Calculated properties

crystal & symmetry & case & method & remark & formation enthalpy [eV atom⁻¹] & experiment \\
\hline
Ag$_2$K$_3$O$_2$Rb$_3$ & P$\bar{4}$m2, No. 115 & - & SevenNet-0 (machine-learned potential) & - & -0.6 & - \\
Hg$_7$MgS$_6$Se$_2$ & P3m1, No. 156 & - & LDA & doubtful: it includes the strain energy of another functional's geometry & -0.4 & - \\
C$_2$Ge$_2$HfSi$_3$ & P3m1, No. 156 & - & LDA & doubtful: it includes the strain energy of another functional's geometry & 0.1 & - \\
MoNiGe4 & R-3m & - & PET-OMat-S (machine-learned potential) & - & 0.1 & - \\
Co$_2$NiRuSi$_4$ & R$\bar{3}$m, No. 166 & - & MACE-MPA-0 (machine-learned potential) & - & -0.4 & - \\
Ag$_2$AuSb$_2$ & Aea2, No. 41 & - & GGA-PBE & doubtful: it includes the strain energy of another functional's geometry & 0.2 & - \\
FeNi$_6$Pt & Pmm2, No. 25 & - & GGA-PBE & - & -0.1 & - \\
As$_2$In$_4$NP & R3m, No. 160 & - & PBE+D3 & doubtful: it includes the strain energy of another functional's geometry & 0.0 & - \\
Ru3PtNiSi5 & P4mm & - & r²SCAN & - & -0.4 & - \\
BiClCuP & P3m1, No. 156 & - & PET-MAD-S 1.6+D3(BJ) (machine-learned potential) & - & -0.3 & - \\
ordered In$_{0.75}$Al$_{0.25}$As & Cm, No. 8 & ordering with Cm symmetry, 46% of pairs unlike & PET-OMAD-S (machine-learned potential) & - & -0.2 & - \\
CN$_2$NbTa$_2$ & Pm, No. 6 & - & LDA & doubtful: it includes the strain energy of another functional's geometry & -1.1 & - \\
Cr$_4$FeMgO$_8$ & Imm2, No. 44 & - & PBE+U & - & -2.4 & - \\
Al$_2$HfO$_6$Sr & P4/mmm, No. 123 & - & GGA-PBE & - & -2.9 & - \\
GaIn$_2$Sb$_3$ & P$\bar{3}$m1, No. 164 & - & r²SCAN & - & 0.0 & - \\
stishovite (SiO2) & P42/mnm & - & MACE-MPA-0+D3(BJ) (machine-learned potential) & - & -2.9 & formation enthalpy -874.4 kJ/mol (stishovite, 298 K) \\
AlAsPTl & P3m1, No. 156 & - & RPBE & - & -0.1 & - \\
W3Mo & R-3m & - & PET-OMat-S (machine-learned potential) & - & 0.0 & - \\
HfZrTi2Si4 & Pm & - & PET-OMat-S (machine-learned potential) & - & -0.8 & - \\
CO$_6$Si$_2$ & C2, No. 5 & - & GGA-PBEsol & - & -2.2 & - \\
InO$_3$Sc & C2/m, No. 12 & - & SevenNet-l3i5 (machine-learned potential) & - & -2.5 & - \\
CGaGeTa & R3m, No. 160 & - & revPBE & doubtful: it includes the strain energy of another functional's geometry & 0.5 & - \\
ε-TiH2 & I4/mmm & - & SevenNet-l3i5 (machine-learned potential) & - & -0.5 & formation enthalpy -144 kJ/mol, or -0.499 eV per atom (the most negative of five values that differ by 15%) \\
ordered Sn$_{0.5}$Si$_{0.5}$C & P3m1, No. 156 & - & GGA-PBE & - & 0.4 & - \\
Hf$_2$O$_8$SiSn & I$\bar{4}$m2, No. 119 & - & GGA-PBEsol & - & -2.8 & - \\
GeSi$_3$TaTi$_3$ & Pm, No. 6 & - & r²SCAN & doubtful: it includes the strain energy of another functional's geometry & -0.7 & - \\
CaCu$_2$O$_8$Sb$_2$Sr$_2$ & I4/mmm, No. 139 & - & LDA & doubtful: it includes the strain energy of another functional's geometry & -2.1 & - \\
Li$_2$NbO$_6$Ta & C2, No. 5 & - & WC & - & -2.8 & - \\
GeO$_8$SiSnTi & Imm2, No. 44 & - & RPBE & doubtful: it includes the strain energy of another functional's geometry & -1.9 & - \\
rutile-type O$_2$Zr & - & - & MACE-MPA-0 (machine-learned potential) & - & -3.5 & O2Zr (phase not stated): formation enthalpy -1101.3 kJ/mol, or -3.8047 eV/atom (298 K) \\
CsNiO$_9$P$_3$ & R3, No. 146 & - & GGA-PBE & - & -2.0 & - \\
YIn2N3 & P-3m1 & - & PET-MAD-S 1.6 (machine-learned potential) & - & -0.6 & - \\